First-principles data

Task: estimate the PBE result for the (10-10) surface of Li5Al4 [P-3m1] (15.4 Å film) (remark: doubtful: it includes the strain energy of another functional's geometry).
Answer: surface energy per unit area 1.0 J m-2

Task: estimate the PBEsol result for a thin (110)-oriented layer of Mn₂PdNi (~8 Å thick, indexed on the ordered crystal's axes, outermost Mn replaced by V).
Answer: DOS within ~0.2 eV of E_F 1.222 states/eV per atom, spin polarisation of the electronic states near the Fermi level 32.11 % and largest on-site spin moment 3.397 μB

Q: What does PBEsol give for the (100) facet of Co₂NiSi₆ [Immm, #71] (3.8 Å slab)?
A: The E_vac − E_F is 4.8 eV.

Task: estimate the r2SCAN result for LaTi₃Si₄ [Pm, #6].
Answer: lattice parameter a 5.202 Å, lattice constant b 3.697 Å and β angle of the conventional unit cell 92.07 °

Task: estimate the AM05 result for NbMo [Cmmm, #65].
Answer: DOS within ~0.2 eV of E_F 0.623 states/eV per atom and average electron speed at the Fermi level 7.536 10⁵ m/s

Task: estimate the PBE+rVV10L result for cubic palladium diselenide (remark: doubtful: it includes the strain energy of another functional's geometry).
Answer: formation energy per atom -0.3 eV/atom

Task: estimate the PBE result for Rb₂LiFeF₆ [P3̄m1, #164].
Answer: net magnetic moment μ 0.5 μB per atom

Task: estimate the HSE06@PBE result for the (112̄0) facet of Cd₃ZnSe₄ [P3m1, #156] (4.2 Å slab).
Answer: calculated direct gap E_g,dir 3.117 eV

Task: estimate the PBEsol result for Ge_Sn× in SnSi₂Ge₃ [P3m1, #156] (relative to the pure elements, supercell of 24 atoms).
Answer: ΔE_f -0.3 eV

Task: estimate the PBEsol result for In substituting for Al (next to 12 Al) in ZnAl2 [P-3m1] (1 in 16).
Answer: DOS within ~0.4 eV of E_F 0.381 states/eV per atom

Task: estimate the PBE result for CsRb₂Sn₃I₉ [P3̄m1, #164] (remark: doubtful: the cell and its end members may not have kept one structure).
Answer: ΔH_mix relative to CsSnI₃ (Pm3̄m) and RbSnI₃ (Pm3̄m) -0.029 meV atom⁻¹

When InTe (Fm-3m) is measured, the volume is 29.22 Å³/atom (diffraction).
Q: What does PBE give for tetragonal indium monotelluride?
A: The V/N is 33 A^3/atom.

Q: What does r2SCAN give for Sc3B2AlN6 [Cm] (remark: doubtful: it includes the strain energy of another functional's geometry)?
A: The formation energy per atom is -1.3 eV/atom.

Q: What does PBEsol give for N substituting for C (site 1 of 4) in SnSi3C4 [P3m1] (under -1.5% of biaxial strain in the (0001) plane (on the ordered crystal's own axes), 1 in 16)?
A: The lattice parameter a is 3.147 Å, the cell length c is 10.55 Å, the mean dopant–neighbour distance over the 4 closest atoms is 1.942 Å and the atomic volume change ΔΩ/Ω_0 is -0.333 %.

Task: estimate the PBEsol result for V_Nb× in ZrNbC₂ [R3̄m, #166] (28-atom host supercell).
Answer: DOS within ~0.4 eV of E_F 0.287 states/eV per atom

Task: estimate the PBE result for the (101̄0) facet of NbReSi [P6̄2m, #189] (17.8 Å slab).
Answer: DOS within ~0.2 eV of E_F 0.570 states/eV per atom

Task: estimate the PBEsol result for the (112̄0) facet of copper indium oxide [P3m1, #156] (8.6 Å slab).
Answer: surface energy per unit area 0.6 J m-2

Experiment gives CdSe (phase not stated) an ionisation energy of 6.62 eV (single crystal, (110) face, 1x1 surface).
Q: What does HSE06@PBE give for the (110) surface of zinc-blende CdSe [F-43m] (8.8 Å film)?
A: The ionization potential is 6.3 eV.

Task: estimate the PW91 result for the (001) facet of WMo₂ [Fmmm, #69] (13.3 Å slab).
Answer: surface energy per unit area 2.9 J m-2

Q: What does PBEsol give for the (010) facet of GeSi₂N₄ [P2₁/m, #11] (5.9 Å slab)?
A: The ionization potential is 6.2 eV.

Task: estimate the PET-OMAD-S (machine-learned potential) result for In₂GaAlSb₂As₂ [Cm, #8].
Answer: V/N 28 A^3/atom

Q: What does PBE give for ScCdInC₂ [P4̄m2, #115]?
A: The calculated electronic band gap is 0.3 eV.

Task: estimate the PET-OMAD-S (machine-learned potential) result for Ta_Nb (6-fold site) in Nb₃B₂ [P4/mbm, #127] (1 out of 18).
Answer: energy of substitution -0.1 eV

Task: estimate the HSEsol result for the (112̄0) facet of ScCu₂AlO₄ [P3̄m1, #164] (7.5 Å slab).
Answer: calculated direct gap E_g,dir 3.101 eV